Calculated properties

## KAlTe2 (C2/c)
DFT (PBEsol) results
average volume per atom: 35.5 Å³/atom

## YGe (P6$_3$/mmc), starting model isostructural with NiAs
vdW-DF3-opt1 results
average volume per atom: 25.0 Å³/atom

## SnCdSSe (Pmmn)
DFT (PBEsol) results
average volume per atom: 23.0 Å³/atom

## La$_3$Y$_3$P$_2$As$_4$ (C2), +3% strain applied along the [010] axis
r2SCAN meta-GGA results
average volume per atom: 27.0 Å³/atom

## CaAl$_2$ZrO$_6$ (P4/mmm)
DFT (PBEsol) results
average volume per atom: 9.8 Å³/atom

## C$_2$H$_{18}$CdN$_2$O$_{12}$S$_2$ (P$\bar{1}$), pressurized to 1 GPa
r2SCAN+D3(BJ) results
average volume per atom: 8.4 Å³/atom
experiment: C2H18CdN2O12S2 (P-1) at ambient pressure: volume = 9.09 Å³/atom (293 K, diffraction)

## CBr3F3Ge (C2/m), at 1 GPa
HSE06+D3 results
average volume per atom: 23.1 Å³/atom

## Rb2CaMgSb2 (P-4m2)
DFT (PBEsol) results
average volume per atom: 36.3 Å³/atom

## Ni$_2$CuAl (P4/mmm)
HSE06 hybrid DFT results
average volume per atom: 11.3 Å³/atom

## TaC (P63/mmc), started as wurtzite
r2SCAN meta-GGA results
average volume per atom: 13.1 Å³/atom
experiment: TaC (Fm-3m): volume = 11.04 Å³/atom (diffraction)

## Ta$_{12}$FeOs$_3$ (I4/mmm)
MACE-MPA-0 (machine-learned potential) results
average volume per atom: 17.0 Å³/atom

## C$_7$H$_6$FN$_3$O$_4$S$_2$ (P1), +2.4% (001) biaxial strain
HSE06+D3 results
average volume per atom: 11.4 Å³/atom

## HfZrRuCo (F$\bar{4}$3m)
MS0 results
average volume per atom: 16.6 Å³/atom

## ordered Sn$_{0.25}$Si$_{0.75}$ (P$\bar{4}$m2)
r2SCAN meta-GGA results
average volume per atom: 23.4 Å³/atom

## MgNi$_2$Ga (Pm$\bar{3}$m)
r2SCAN+rVV10 results
average volume per atom: 12.6 Å³/atom

## Na$_3$NbS$_2$Se$_2$ (Cmm2)
PET-OMat-S (machine-learned potential) results
average volume per atom: 43.6 Å³/atom

## Al$_7$P$_6$Sb (Cm), +1.5% strain applied along the [010] axis
PET-OMat-S (machine-learned potential) results
average volume per atom: 22.1 Å³/atom

## Ba$_2$PtNiSe$_6$ (Fm$\bar{3}$m)
r2SCAN meta-GGA results
average volume per atom: 24.6 Å³/atom

## GeS$_2$ (germanium(IV) sulfide) (P6$_3$/mmc)
r2SCAN+D3(BJ) results
average volume per atom: 18.6 Å³/atom
experiment: GeS2 (I-42d): volume = 22.88 Å³/atom (diffraction)

## Ca2PdAu3In2 (P3m1)
HSE06 hybrid DFT results
average volume per atom: 22.1 Å³/atom

## Mn$_4$AlC$_2$As (P$\bar{6}$m2), spin-paired calculation
r2SCAN meta-GGA results
average volume per atom: 10.7 Å³/atom

## W2SSe2Te (P3m1), +1.6% biaxial strain in the (0001) plane
rev-vdW-DF2 results
average volume per atom: 21.6 Å³/atom

## ordered La$_3$In$_{0.5}$Ga$_{0.5}$ (P$\bar{6}$m2), pressurized to 1 GPa
DFT (PBEsol) results
average volume per atom: 28.9 Å³/atom

## AgCu$_2$GaTe$_4$ (I$\bar{4}$2m), +2% (001) biaxial strain
r2SCAN meta-GGA results
average volume per atom: 27.8 Å³/atom

## Na$_4$WO$_5$ (I4)
r2SCAN meta-GGA results
average volume per atom: 12.4 Å³/atom

## TiNiAl$_4$ (P$\bar{1}$)
DFT (PBEsol) results
average volume per atom: 15.0 Å³/atom

## Ti$_3$TaAl$_2$C$_2$ (P3m1), +1.5% (10$\bar{1}$0) biaxial strain
PET-OMAD-S (machine-learned potential) results
average volume per atom: 14.0 Å³/atom

## Zn$_3$In$_2$Se$_6$ (R3)
MACE-MPA-0 (machine-learned potential) results
average volume per atom: 26.8 Å³/atom

## TaTi$_7$N$_4$ (P3m1)
r2SCAN meta-GGA results
average volume per atom: 12.5 Å³/atom

## PdSnBi (R$\bar{3}$m)
HSE06+D3(BJ) results
average volume per atom: 23.1 Å³/atom

## BaSrAu$_3$Pb$_4$As (Pmm2)
r2SCAN meta-GGA results
average volume per atom: 28.7 Å³/atom

## MnRu2Ga (R-3m), +0.75% biaxial strain in the (10-10) plane
PET-OMat-S (machine-learned potential) results
average volume per atom: 13.6 Å³/atom